With PET-OMAD-S+D3(BJ) (machine-learned potential), we obtain for tetrafluorogermane (GeF₄) [C2/c] (ε_biax = +1% in the (010) plane) an average volume per atom of 15.2 Å³/atom. In experiments on unstrained GeF4 (I-43m), the volume is 16.50 Å³/atom (diffraction).